[HSE06] Mo2Ru [#164]: cell volume per atom = 14.8 Å3/atom
[r²SCAN] Ga7AlN8 [#8], at 6 GPa: cell volume per atom = 11.0 Å3/atom
[PET-OMat-S (machine-learned potential)] WFeB2 [#62], +2% uniaxial strain along [001]: cell volume per atom = 9.3 Å3/atom
[TM] Hf3PtCu2Zn3 [P-62m]: cell volume per atom = 15.9 Å3/atom
[GGA-PBEsol] MgZn4Se4Te [#44], -3.6% biaxial strain in the (001) plane: cell volume per atom = 23.5 Å3/atom
[GGA-PBEsol] U3ReO12 [#229], +1.5% biaxial strain in the (110) plane: cell volume per atom = 16.9 Å3/atom
[HSE06+D3] FeN3O3Br [#186]: cell volume per atom = 18.4 Å3/atom
[HSE06] Zr4SnC2Se [#187], -0.75% biaxial strain in the (0001) plane: cell volume per atom = 16.9 Å3/atom
[LDA] C4H3N3 [Pc], +1.5% uniaxial strain along [001]: cell volume per atom = 9.7 Å3/atom [experimental value: unstrained C4H3N3 (Pc): volume = 10.74 Å³/atom (158 K, diffraction)]
[GGA-PBEsol] Sr2Mn4GaSi3 [#38]: cell volume per atom = 17.5 Å3/atom
[GGA-PBEsol] YAl12 [Fm-3m]: cell volume per atom = 24.7 Å3/atom
[rVV10] PuAl3 [Pm-3m], +1.5% biaxial strain in the (001) plane: cell volume per atom = 19.8 Å3/atom
[r²SCAN] Mn3Fe2IrSi6 [C2/m]: cell volume per atom = 10.8 Å3/atom
[GGA-PBEsol] stannite Cu2HgGeS4, +2% uniaxial strain along [100]: cell volume per atom = 19.5 Å3/atom [experimental value: unstrained Cu2HgGeS4 (I-42m): volume = 19.84 Å³/atom (diffraction)]
[MACE-MPA-0 (machine-learned potential)] KHgS [#12]: cell volume per atom = 29.1 Å3/atom
[GGA-PBEsol] Sc6MgZnO2 [#225], -0.8% biaxial strain in the (110) plane: cell volume per atom = 16.6 Å3/atom
[GGA-PBEsol] Y4SnSbS2 [#10], -2.4% biaxial strain in the (010) plane: cell volume per atom = 23.8 Å3/atom
[GGA-PBEsol] CdS [#186]: cell volume per atom = 24.8 Å3/atom [experimental value: CdS (F-43m): volume = 24.81 Å³/atom (diffraction)]
[GGA-PBEsol] Gd2Cu2AlGa5 [Amm2]: cell volume per atom = 17.5 Å3/atom
[MACE-MPA-0 (machine-learned potential)] V7Co [Pm-3]: cell volume per atom = 12.8 Å3/atom
[r²SCAN] Si4AsN3O2 [#1], P1 order with 46% unlike pairs: cell volume per atom = 13.5 Å3/atom
[r2SCAN+D3(BJ)] ScSb3Se4Te2 [#8]: cell volume per atom = 28.9 Å3/atom
[PET-OMAD-S+D3(BJ) (machine-learned potential)] TaP [#109], -2% uniaxial strain along [001]: cell volume per atom = 14.8 Å3/atom
[MACE-MPA-0 (machine-learned potential)] PtIn2 [#140]: cell volume per atom = 21.0 Å3/atom [experimental value: PtIn2 (Fm-3m): volume = 21.37 Å³/atom (diffraction)]